Cs7Rb2Ag3As2I6 (space group R-3m) was studied in r2SCAN+rVV10, where its volume per atom equals 40.5 Å3/atom.
MnCr7N16 (space group P-6m2) was studied in DFT (r2SCAN), where its volume per atom equals 7.8 Å3/atom.
Within DFT (r2SCAN), SiS2 (space group C2/c) is found to have a volume per atom of 24.2 Å3/atom. Experimentally, SiS2 (I-42d) has a volume of 21.34 Å³/atom (diffraction).
FeTiN2 (space group P4/mmm) was studied in DFT (r2SCAN), where its volume per atom equals 9.4 Å3/atom.
Within r2SCAN+rVV10, Al3AsTe3 (space group C2221) is found to have a volume per atom of 28.7 Å3/atom.
Within DFT (r2SCAN), KAu4In2 (space group I4/mmm) is found to have a volume per atom of 21.6 Å3/atom. Experiment gives KAu4In2 (I4/mcm) a volume of 22.45 Å³/atom (293 K, diffraction).
MnNb35N18 (space group Cm) was studied in DFT-PBEsol, where its volume per atom equals 13.1 Å3/atom.
Within r2SCAN+rVV10, CsNaLa2Th5Sb8 (space group P-3m1) is found to have a volume per atom of 35.3 Å3/atom.